## ordered Sn₀.₁₂₅Si₀.₃₇₅Ge₀.₅ (Pmm2), (001) in-plane biaxial strain of -1.5%
DFT-r2SCAN results
calculated E_g (direct): 0.540 eV

## ordered Ba₀.₅Sr₀.₅TiO₃ (P4/mmm)
PBE0 results
calculated E_g (direct): 4.238 eV
observed: Ba0.5Sr0.5TiO3 (alloy, Pm-3m): smallest direct gap 3.96 eV (film, optical transmittance)

## CuITe₂ (P2₁/c), applied [001]–[010] shear of +6.75%
r2SCAN+D3(BJ) results
calculated E_g (direct): 0.979 eV
observed: unstrained CuITe2 (P21/c): optical gap 1.2 eV (single crystal, 298 K, spectral reflectance)

## In2GaP3 (Imm2), +1.12% shear strain between [010] and [100]
DFT-PBE results
calculated E_g (direct): 0.943 eV